We ran r²SCAN+rVV10 on VNO (I41md, tetragonal) and found that its average volume per atom is 10.7 Å³ per atom. As measured, C4N6 (Cmce) at ambient pressure has a volume of 14.21 Å³/atom (150 K, diffraction). We ran r²SCAN+D3(BJ) on C4N6 (Cmce) (at 2 GPa) and found that its average volume per atom is 12.0 Å³ per atom. When SnCd4Se5 (I-4, tetragonal) (+1% biaxial strain in the (001) plane) is calculated with PET-MAD-S 1.6 (machine-learned potential), the average volume per atom is 30.8 Å³ per atom. When Sr3PBr3 (Pm-3m, cubic) is calculated with HSE, the average volume per atom is 34.1 Å³ per atom. When Ir2Pd3 (C2/m, monoclinic) is calculated with HSE, the average volume per atom is 14.5 Å³ per atom. When K3Ag3P2 (R-3m, rhombohedral) is calculated with GGA-PBEsol, the average volume per atom is 25.7 Å³ per atom. When Ta2Ti2GeSi (P4mm, tetragonal) is calculated with GGA-PBEsol, the average volume per atom is 15.5 Å³ per atom. We ran PET-OMAD-S (machine-learned potential) on infinite-layer SrCuO2 (P4/mmm) and found that its average volume per atom is 12.9 Å³ per atom. When Li4Sn2Se3STe2 (P1) is calculated with GGA-PBEsol (remark: doubtful), the average volume per atom is 26.6 Å³ per atom. As measured, Ba2ZrO4 (I4/mmm) has a volume of 17.16 Å³/atom (diffraction). We ran PET-OMat-S (machine-learned potential) on Ruddlesden-Popper Ba2ZrO4 (I4/mmm) and found that its average volume per atom is 17.4 Å³ per atom. We ran r²SCAN+rVV10 on Hf3NbC2N2 (P-6m2, hexagonal) and found that its average volume per atom is 11.7 Å³ per atom. When MgBe2ZnS4 (P-42m, tetragonal) is calculated with r²SCAN+D3(BJ)-ATM, the average volume per atom is 17.4 Å³ per atom. When AgAlO2 (P63/mmc) is measured, the volume is 11.09 Å³/atom (diffraction). We ran r²SCAN on silver aluminate (AgAlO2) (P63/mmc, hexagonal) and found that its average volume per atom is 11.0 Å³ per atom. We ran GGA-PBEsol on In2Al2N3As (Pmm2, orthorhombic) and found that its average volume per atom is 15.3 Å³ per atom. We ran PET-MAD-S 1.6 (machine-learned potential) on Sn4RuP4 (P1) and found that its average volume per atom is 22.2 Å³ per atom. We ran HSE12s on Cu2SnTe3 (Imm2, orthorhombic) (+1% biaxial strain in the (010) plane) and found that its average volume per atom is 29.6 Å³ per atom. In the lab, unstrained PbO (Pbcm) shows a volume of 19.08 Å³/atom (diffraction). When β-lead(II) oxide (Pbcm, orthorhombic) (-0.5% biaxial strain in the (100) plane) is calculated with LDA, the average volume per atom is 18.1 Å³ per atom. When Ag2ZnSiS4 (Pmn21, orthorhombic) is calculated with r²SCAN, the average volume per atom is 20.8 Å³ per atom. We ran BEEF-vdW on RbAgF2 (R-3m, rhombohedral) and found that its average volume per atom is 28.0 Å³ per atom. We ran r²SCAN+D4 on Ga3AlN3Sb (Cm) (-1.2% biaxial strain in the (001) plane) and found that its average volume per atom is 14.2 Å³ per atom. We ran SevenNet-0+D3(BJ) (machine-learned potential) on K2Mg2Si2O7 (P-31m) and found that its average volume per atom is 11.4 Å³ per atom. We ran HSE on Ga3AlPBi3 (Pmm2, orthorhombic) and found that its average volume per atom is 28.7 Å³ per atom. We ran HSE on MgAgZn (Imma, orthorhombic) and found that its average volume per atom is 17.9 Å³ per atom. When TaSi (Pnma) (+0.5% uniaxial strain along [001]) is calculated with HSEsol+SOC, the average volume per atom is 14.9 Å³ per atom.